{"compound": "Ba3In2O6", "space_group": "I4/mmm", "method": "a calculation of effective masses (r2SCAN on HSE06's structure, without spin-orbit coupling)", "energy separation between the CBM and the opposite-spin conduction band edge [eV]": 0.00, "vertical energy gap from the conduction band edge to the next band up [eV]": 1.62, "minimum splitting between the top two valence bands near the VBM [eV]": 0.01, "smallest principal effective mass of holes [m₀]": 0.68, "abs(E_v↑ − E_v↓) [eV]": 0.00, "splitting between the top two valence bands at the VBM [eV]": 0.03}
{"compound": "Lu12Ta3MoO28", "space_group": "P1", "method": "r2SCAN meta-GGA", "remark": "the magnetic order is undecided", "maximum local magnetic moment [μ_B]": 0.46, "μ_0M [T]": 0.02, "FM stabilisation energy against the most favourable competing order [meV per magnetic atom]": 0.0}
{"compound": "BaTi4O9", "space_group": "Pmmn", "system": "neutral Ti vacancy", "method": "r2SCAN meta-GGA", "vacancy-induced change in total magnetic moment [μ_B]": 2}
{"compound": "PbIn2S4", "space_group": "Pnma", "observed": "volume = 22.13 Å³/atom (diffraction)", "method": "r2SCAN+rVV10", "V/N [Å³ per atom]": 22.2}
{"compound": "hexagonal BaTiO3", "space_group": "P63/mmc", "system": "ion: O, by: vacancy, directions: 1", "method": "r2SCAN (on a learned potential's structures, which DFT didn't relax again where its forces were small, with any size correction from that potential's own relaxations)", "O vacancy migration barrier along the lowest-energy path [eV]": 1.45}
{"compound": "MgBeSe2 (103)", "space_group": "I-42d", "method": "r2SCAN+rVV10", "surface formation energy [J/m2]": 0.78}
{"compound": "Nd3Se2I5", "space_group": "Pnma", "method": "r2SCAN+rVV10", "remark": "4f moments left out", "net magnetic moment μ [Bohr magnetons per atom]": 0.00}
{"compound": "KCuZrS3", "space_group": "Cmcm", "method": "r2SCAN meta-GGA", "enthalpy of formation [eV per atom]": -1.49}
{"compound": "AlSiTe3", "space_group": "P-31m", "method": "r2SCAN+rVV10", "crystallographic density D_x [g/cc]": 4.97, "E_hull (compound itself excluded from the hull) [meV atom⁻¹]": -14, "E_coh [eV per atom]": 3.52}
{"compound": "Ti3InN", "space_group": "Pm-3m", "method": "r2SCAN+rVV10", "enthalpy of formation [eV per atom]": -1.01}
{"compound": "MnGa2Se4", "space_group": "I-4", "system": "gap: HSE06, wavelength: 589, thickness: 500", "method": "r2SCAN with independent particles and HSE06's gap, at long wavelengths", "independent-particle refractive index in the long-wavelength limit": 2.51, "zero-frequency birefringence at the independent-particle level": 0.010}
{"compound": "CaGa2O4", "space_group": "Fd-3m", "method": "a hybrid's calculation of manganese's light (HSE06 ΔSCF on r2SCAN+U's structure, scaled to measurement)", "luminescence energy of divalent manganese [eV]": 2.377}
{"compound": "Ag2CdGeS4 (032)", "space_group": "Pc", "method": "r2SCAN+rVV10", "remark": "perhaps lowered by a distortion", "surface formation energy [J/m2]": 0.47}
{"compound": "Tl2Ti4O9", "space_group": "C2/m", "observed": "volume = 13.78 Å³/atom (diffraction)", "method": "HSE06 hybrid DFT", "V/N [Å³ per atom]": 14.4}
{"compound": "IrBiSb", "space_group": "P21/c", "method": "r2SCAN meta-GGA", "enthalpy of formation [eV per atom]": -0.26}
{"compound": "Mg4NiCu", "space_group": "P6222", "system": "compare: mixture", "method": "DFT (PBEsol)", "V_PBEsol [Å³ per atom]": 17.09, "E_f (PBEsol) [eV per atom]": -0.124}